Crystal, Space group, Case, Functional, Remark, Result, measured
Sr4ScO5, No. 164, -, r2SCAN, -, cell volume per atom 17.7 Å^3/atom, -
WIr3Si4, No. 187, -, r2SCAN, -, E_f -0.28 eV/atom, -
Sr2AgHgSnBi, No. 156, (01-12) face, r2SCAN+rVV10, -, surface energy σ 0.76 J/m², -
Sc3B4C, No. 12, (2 0 3) face, r2SCAN, -, workfunction 3.72 eV, -
K3LiGe4, Pnma, -, HSE06, -, E_f -0.24 eV/atom, -
Bi2Co2O5, No. 7, -, r2SCAN+U+rVV10, -, cell volume per atom 14.2 Å^3/atom, -
1T'''-MoS2, No. 157, -, r2SCAN+D4, -, cell volume per atom 18.6 Å^3/atom, MoS2 (R3m): volume = 17.68 Å³/atom (diffraction)
CsCe(BN2)(CN2), No. 2, -, r2SCAN, -, net spin moment 0.00 Bohr magnetons per atom, -
HgSe2, No. 205, (1 0 0) face, r2SCAN+rVV10, -, workfunction 4.91 eV, -
ScGe3As5, R3m, -, r2SCAN+rVV10, -, net spin moment 0.00 Bohr magnetons per atom, -
LiMnP, No. 129, -, HSE06, -, calculated band gap 1.50 eV, -
TiIBr, No. 156, -, r2SCAN+D4, the magnetic order is undecided, net spin moment 0.00 Bohr magnetons per atom, -
Zn3InSi, No. 6, -, r2SCAN, -, E_f 0.04 eV/atom, -
BaSr5As3, No. 2, -, r2SCAN, -, cell volume per atom 36.1 Å^3/atom, -
Cu2Au2O3, I41/amd, -, r2SCAN+rVV10, -, density ρ 10.29 g/cm3; cohesive energy of the solid 3.95 eV/atom, -
Sr2ZnTl2Sn, No. 156, reaction: uptake_N2, "the RPA on a reaction (on r2SCAN's orbitals, with some energies from r2SCAN)", from its rivals, energy released by reactive uptake of N2 in the random-phase approximation 0.92 eV per molecule, -